Calculated properties

orthorhombic La₂Cu₂Ga(100) slab [Immm], 8.6 Å film by HSE06 (remark: doubtful: it includes the strain energy of another functional's geometry) → surface energy per unit area 0.96 J m-2
tetragonal Zr₂Ta₃C₅ [I4/mmm], neutral missing tantalum atom (V_Ta) (site 1 of 2), 50-atom cell by r2SCAN → average outward displacement of the defect's nearest neighbors 0.093 Å, maximum atomic displacement in the host lattice 0.195 Å
monoclinic HfZr₄C₅ [C2/m], tungsten substitutional on zirconium (W_Zr) (site 1 of 2), 1 in 12 by r2SCAN → lattice parameter along the a axis 5.717 Å, b 3.300 Å, c lattice constant 13.61 Å, average nearest-neighbor distance at the 6-coordinate dopant site 2.246 Å, ΔV_atom/V_atom -1.852 %
monoclinic BaPdIn(001) slab [C2/m], 17.1 Å film by HISS (remark: doubtful: it includes the strain energy of another functional's geometry) → surface energy per unit area 0.41 J m-2
tetragonal MnAu₂Ag(100) slab [I-4m2], 8.0 Å film by r2SCAN → magnetic moment per atom 1.17 μB/atom
monoclinic Ca₄O₃F₂ [C2/m] by SevenNet-0+D3(BJ) (machine-learned potential) (remark: without LO-TO splitting) → highest phonon wavenumber at q = 0 (without LO–TO splitting) 460 cm-1
Mo2SSe2Te, Br substituting for S in a sheet, 25% Br by mTASK (remark: doubtful) → electron affinity (EA) 3.39 eV
Mo2S2SeTe [C2/m] by rVV10 → mh* (harmonic average over directions) 1.118 m0, polycrystalline shear modulus in the Voigt-Reuss-Hill approximation 27.97 GPa, VRH-averaged elastic modulus E 70.35 GPa, Poisson's ratio (Voigt–Reuss–Hill average) 0.258
orthorhombic Sc₅SbAs₃S [Imm2] by PBEsol → near-Fermi-level density of states (DOS, window half-width ≈ 0.4 eV) 0.247 states/eV per atom, alloy formation enthalpy from the Immm parent compounds Sc₅As₄S and Sc₅Sb₄S 22.08 meV/atom
Cd5HgSe4Te2 [Cm], Bi substituting for Te (next to 3 Cd and 1 Hg), 1 in 6 by r2SCAN → lattice parameter along the a axis 16.56 Å, b 4.372 Å, c lattice constant 10.69 Å, average nearest-neighbor distance at the 4-coordinate dopant site 2.830 Å, ΔV_atom/V_atom 0.122 %
LaYAl2 [P4/mmm], Pb substituting for Al, 1 in 16 by HSE06 → substitution energy E_sub -0.03 eV
monoclinic RhPt₈Pd₂(001) slab [C2/m], 11.9 Å film by HSE06 (remark: doubtful: it includes the strain energy of another functional's geometry) → surface energy per unit area 1.87 J m-2
tetragonal VCuZn₆ [P4/mmm], neutral zinc-on-vanadium antisite (Zn_V), 32-atom cell by r2SCAN (remark: doubtful) → average outward displacement of the defect's nearest neighbors 0.009 Å, maximum atomic displacement in the host lattice 0.119 Å
trigonal Ti₃WAl₂C₂(11-20) slab [P3m1], 6.0 Å film by HSE03 → near-Fermi-level density of states (DOS, window half-width ≈ 0.2 eV) 0.442 states/eV per atom
monoclinic CdAl₄SbAs₃Se [Pm] by PBEsol → strong-absorption edge at α = 10 × 10⁴ cm⁻¹ 2.352 eV, reflectance (589 nm) 34.68 %, index of refraction at 589 nm 3.847, k (589 nm) 0.258, index of refraction at 193 nm 1.147, k (193 nm) 2.365
AgCd2AlTe4 [I-42m] by HSE06 → calculated widest DOS gap near the Fermi level EF 1.756 eV, calculated E_gap (HOMO-LUMO) 1.756 eV
tetragonal Ba₂ZnGa₄Si₃ [P-4m2], neutral missing silicon atom (V_Si) (5-fold site), 30-atom cell by LDA → near-Fermi-level density of states (DOS, window half-width ≈ 0.4 eV) 0.371 states/eV per atom
W3Al [Pm-3n], Zn substituting for Al, 1 in 8 by BEEF-vdW (remark: doubtful: it includes the strain energy of another functional's geometry) → substitution energy E_sub 1.08 eV
TlSe-type KInS₂, neutral potassium interstitial (Kᵢ), 32-atom cell, from the pure elements by LDA (remark: doubtful: it includes the strain energy of another functional's geometry) → formation energy E_f 1.13 eV
orthorhombic ZnP₂(100) slab [Pna2₁], 4.6 Å film by PBEsol+D3(BJ) → electron affinity (EA) 3.52 eV
cubic NbRuNiAl [F-43m] by PBEsol (remark: without LO-TO splitting) → highest phonon wavenumber at q = 0 (without LO–TO splitting) 299 cm-1
triclinic Au₈Ga₂Sb [P-1], neutral gallium-on-gold antisite (Ga_Au) (11-fold site), 33-atom cell by PBEsol → average outward displacement of the defect's nearest neighbors -0.015 Å, maximum atomic displacement in the host lattice 0.230 Å
chalcopyrite-type ZnGeP₂, tungsten substitutional on germanium (W_Ge), 1 in 10 by HSE06 (remark: doubtful) → calculated widest DOS gap near the Fermi level EF 0.831 eV; vs experimental value: undoped ZnGeP2 (I-42d): band gap = 2.0 eV (single crystal, absorption edge and electroreflectance)
orthorhombic Ti₃B₃N [Cmcm] by r2SCAN → formation energy -1.30 eV atom⁻¹